DFT results

formula; space group; theory; remark; result; experiment
CaC2-type cerium dicarbide; -; r2SCAN0; -; local spin moment on Ce 0.96 Bohr magnetons; ordered moment 1.74 μB (tetragonal, for Ce, 4.2 K)
RhSb3; Im-3; PBE0; -; average volume per atom 25 Å³/atom; volume 24.59 Å³/atom (diffraction)
CeRhAs; Pnma; LDA; -; net spin moment 0.0 μB/atom; -
Ti2Ag; I4/mmm; r2SCANh; -; "a 2.936 Å; c 11.835 Å"; a = 2.96, c = 11.85 Å (MoSi2 type (C11b), converted to the accepted unit cell)
Ag6Mo10O33; P-1; revPBE+D3; D3 may have made this false; average volume per atom 14 Å³/atom; volume 13.71 Å³/atom (diffraction)
Cs2TeI6 (cesium tellurium iodide); Fm-3m; r2SCANh; -; formation energy from the elements -1.0 eV per atom; -
WCl4 (tungsten tetrachloride); C2/m; r2SCAN; -; atomization energy per atom 3.68 eV per atom; cohesive energy 3.76 eV per atom (heats of formation)
L12 ScAl3; Pm-3m; rev-vdW-DF2; -; "aggregate shear modulus 70.5 GPa; Young's modulus (isotropic average) 167 GPa; polycrystalline Poisson's ratio ν 0.184; stiffness matrix element C11 183 GPa; stiffness matrix element C12 40.4 GPa; stiffness matrix element C13 40.4 GPa"; shear modulus 68 GPa (L1_2, 298 K), Young's modulus 166 GPa (L1_2, 298 K), Poisson's ratio 0.201
B20 PdGa; -; r2SCAN+D4; -; average volume per atom 15 Å³/atom; volume 14.68 Å³/atom (295 K, diffraction)
rock-salt tin telluride; -; PET-OMAD, Reuss's bound at 300 K, on a structure that the potential relaxed and DFT didn't; -; bulk modulus K 40 GPa; bulk modulus 42 GPa (NaCl type, mean cation polyhedral modulus, equals crystal's by symmetry)
V5Ge3; I4/mcm; BEEF-vdW; -; formation energy from the elements -0.3 eV per atom; formation enthalpy -331.8 kJ/mol (tetragonal, 298 K)
cubic barium stannate; -; HSEsol; -; a 4.087 Å; a = 4.101 Å (cubic perovskite, powder, X-ray diffraction)
LuCd4O(BO3)3; Cm; vdW-DF-cx; -; "a 7.915 Å; length of lattice vector b 15.706 Å; c 3.433 Å; lattice parameter β 99.37 deg"; -
TmAu2; I4/mmm; B3LYP; -; formation energy from the elements -1.0 eV per atom; -
tetragonal red lead; -; SCAN; -; average volume per atom 19 Å³/atom; volume 18.20 Å³/atom (293 K, diffraction)
β-Ti3Au; Pm-3n; optB88-vdW; -; local spin moment on Ti 0.00 Bohr magnetons; -